First-principles data

C15 HfMo2 / revPBE / E_f -0.17 eV per atom; vs measured: formation enthalpy = -19.2 kJ/mol (powder, high-temperature direct synthesis calorimetry)